DFT results

Formula	Space group	System	Functional	Workfunction [eV]	measured
orthorhombic Y-Hf compound Y2Hf3 (100) surface	Cmcm	-	r2SCAN meta-GGA	2.72	-
Pt3Cu2Ga2	Ibam	(120) surface	r2SCAN meta-GGA	4.81	-
NiPb	P4/nmm	(100) surface, no spin	r2SCAN meta-GGA	3.99	-
tetragonal Fe-Co compound Fe2Co (103) surface	I4/mmm	-	r2SCAN meta-GGA	4.91	-
orthorhombic nickel gallium silicide Ni3Ga2Si4 (100) surface	Immm	spin-unpolarized	r2SCAN meta-GGA	4.80	-
triclinic cobalt gallium antimonide Co9Ga8Sb2 (010) surface	P-1	-	r2SCAN meta-GGA	4.36	-
VRh3	Pm-3m	(211) surface	r2SCAN meta-GGA	4.56	-
bcc Ta (100) surface	-	-	r2SCAN meta-GGA	3.77	work function = 4.1 eV (single crystal, (100) face, value recommended in a review of measurements)
orthorhombic MgNi2O5 (010) surface	Cmcm	-	r2SCAN meta-GGA	4.76	-
tetragonal VZrSrGeO (001) surface	P4/nmm	-	r2SCAN meta-GGA	3.13	-
hexagonal Re-Pt compound Re3Pt4 (11-20) surface	P6_3/m	-	r2SCAN meta-GGA	4.88	-
monoclinic V-Ni-Al compound V3Ni10Al (001) surface	C2/m	-	r2SCAN meta-GGA	4.85	-
ThCr2Si2-type Ir2SmSi2 (001) surface	-	different surface termination	r2SCAN meta-GGA	2.36	-
orthorhombic lithium titanium vanadium nitride LiTiV2N4 (201) surface	Cmmm	-	DFT (PBEsol)	3.75	-
cubic iron gallium boride Fe22GaB6 (111) surface	Fm-3m	-	r2SCAN meta-GGA	4.09	-
Na2Ta5N8	P2/m	(11-3) surface	r2SCAN meta-GGA	2.82	-
tetragonal zirconium arsenide Zr3As (130) surface	P4_2/n	-	r2SCAN meta-GGA	3.47	-
Cu2Te3	Pmma	(100) surface	r2SCAN meta-GGA	4.69	-
orthorhombic praseodymium cobalt germanide PrCoGe2 (110) surface	Cmcm	-	r2SCAN meta-GGA	3.18	-
trigonal Li-Rh-Sn compound Li2Rh3Sn (01-12) surface	P-3m1	-	r²SCAN+rVV10	4.13	-
tetragonal Os-Ir compound OsIr2 (001) surface	I4/mmm	-	r²SCAN+rVV10	5.39	-
Ti8Al4CN3	P-3m1	(10-12) surface	r2SCAN meta-GGA	3.67	-
monoclinic manganese palladium sulfide MnPd15S16 (021) surface	C2/m	-	r2SCAN meta-GGA	5.12	-
cubic Hf-Mn-Ir compound Hf2MnIr (331) surface	Fm-3m	spin-unpolarized	r2SCAN meta-GGA	3.96	-